Calculated properties

CrZnSF5 in P1 was studied in r²SCAN+rVV10, where its maximum spin magnetic moment on a single atom equals 2.541 μB.
Within PET-OMat-S (machine-learned potential), Rh on the Cu site (Rh_Cu) in CsCl-type PdCu (1-in-16 replacement) is found to have a substitution energy E_sub of 1.01 eV.
Within DFT (PBEsol), the (101̄0) surface plane of Mg₃IrCu₂ in P3̄m1, No. 164 (t_film = 7.6 Å) is found to have a workfunction of 3.45 eV.
Within DFT-LDA, Pb on the In site (Pb_In) in YSc₃In₂N₆ in P3̄m1, No. 164 (1-in-8 replacement) is found to have a calculated width of the largest electronic gap close to E_F of 0.680 eV and a calculated HOMO-LUMO gap of 0.000 eV.
A neutral Cu-site vacancy (V_Cu) in IrCu₂Al₃ in P4/mmm, No. 123 (supercell of 24 atoms) was studied in r2SCAN meta-GGA, where its density of states within about 0.4 eV of the Fermi energy equals 0.296 states/eV per atom.
Within DFT-LDA, a neutral Mn-site vacancy (V_Mn) in CsCl-type MnRh (supercell of 32 atoms) is found to have a density of states within about 0.4 eV of the Fermi energy of 0.947 states/eV per atom, an electron spin polarization in an energy window around E_F of 58.50 %, a total spin moment per cell of 57.58 μB and a maximum spin magnetic moment on a single atom of 3.242 μB.
Within HSE06 hybrid DFT, the (101) surface plane of Mg₄FeRh₅ in P4/mmm, No. 123 (t_film = 12.0 Å) is found to have a density of states within about 0.2 eV of the Fermi energy of 0.299 states/eV per atom and a maximum spin magnetic moment on a single atom of 3.699 μB.
A neutral Rh-on-Co antisite defect (Rh_Co) in Rh₃Co in P6₃/mmc, No. 194 (supercell of 24 atoms) was studied in HSE06 hybrid DFT, where its density of states within about 0.4 eV of the Fermi energy equals 0.667 states/eV per atom, its electron spin polarization in an energy window around E_F equals -7.66 % and its maximum spin magnetic moment on a single atom equals 2.490 μB.
A neutral In-on-Ag antisite defect (In_Ag) in Sc₄Ag₂InAl in R3̄m, No. 166 (supercell of 32 atoms) was studied in DFT-LDA, where its density of states within about 0.4 eV of the Fermi energy equals 0.856 states/eV per atom.
Within mTASK, the (110) surface plane of TiTaWRu in P4mm, No. 99 (t_film = 4.4 Å) is found to have a density of states within about 0.2 eV of the Fermi energy of 1.051 states/eV per atom.
Within mBJ, MgGa₂S₂Se₂ in P1, No. 1 is found to have a hole effective mass m_h* harmonically averaged over directions of 1.241 m_0.
Within SevenNet-l3i5 (machine-learned potential), MgRuIrGe in F4̄3m, No. 216 (remark: without LO-TO splitting) is found to have a highest phonon wavenumber at q = 0 (without LO–TO splitting) of 266 cm-1.
Within r2SCAN meta-GGA, a neutral Nb-site vacancy (V_Nb) in Ca₂CrNbO₆ in P2₁/c, No. 14 (supercell of 40 atoms) (remark: not the ground state) is found to have a total spin moment per cell of 7 μB and a maximum spin magnetic moment on a single atom of 1.708 μB.
ordered Ta₀.₅Nb₀.₅W in P4/mmm, No. 123 was studied in PET-OMAD-S (machine-learned potential), where its G_H equals 60.71 GPa, its E_Hill equals 167.1 GPa, its C11 equals 306.8 GPa, its C12 equals 183.6 GPa, its C13 equals 183.4 GPa and its C33 equals 307.9 GPa.
Within r2SCAN meta-GGA, a neutral Sc-site vacancy (V_Sc) in Mg₂ScSn in P4/mmm, No. 123 (supercell of 32 atoms) is found to have a density of states within about 0.4 eV of the Fermi energy of 0.348 states/eV per atom.
Within HSE06 hybrid DFT, the (001) surface plane of Y₂Pt₆Al in C2/m, No. 12 (t_film = 6.0 Å) is found to have a density of states within about 0.2 eV of the Fermi energy of 0.448 states/eV per atom.
ordered Cd₀.₂Zn₀.₈S in Imm2, No. 44 was studied in TM, where its calculated minimum direct energy gap equals 1.858 eV. As measured, Cd0.2Zn0.8S (alloy, F-43m) has a band gap of 3.25 eV (film, 190 nm, optical absorption).
Within HSE06 hybrid DFT, Mg2C in Fm-3m is found to have an a-axis lattice constant of 5.414 angstrom, a mass density of 2.537 g/cc, a mean distance to the closest neighbouring atom of 2.344 angstrom and a shortest interatomic contact of 2.344 angstrom. As measured, Mg2C (Fm-3m) has a density of 2.503 g/cm³ (cubic).
Within HSE06 hybrid DFT, ScBi3S6 in R-3 is found to have a calculated width of the largest electronic gap close to E_F of 2.580 eV and a calculated HOMO-LUMO gap of 2.580 eV.
A neutral W-site vacancy (V_W) in Nb₂WS₅Se in Cm, No. 8 (supercell of 36 atoms) was studied in rev-vdW-DF2, where its density of states within about 0.4 eV of the Fermi energy equals 0.570 states/eV per atom.
Within MACE-MPA-0 (machine-learned potential), Hf substituting for Sc in orthorhombic LaScO3 in Pnma (1 in 8) is found to have a substitution energy E_sub of -0.13 eV.
Within r2SCAN meta-GGA, the (112̄0) surface plane of GaBP₂ in P3m1, No. 156 (t_film = 8.7 Å) is found to have a calculated E_g of 1.10 eV.
The (101) surface plane of LaRu₂P₂ in I4/mmm, No. 139 (t_film = 11.3 Å) was studied in PET-OMat-S (machine-learned potential), where its surface formation energy equals 1.48 J/m^2.
The (11-20) surface of SrPtSb in P-6m2 (11.3 Å film) was studied in r²SCAN+SOC, where its workfunction equals 3.81 eV.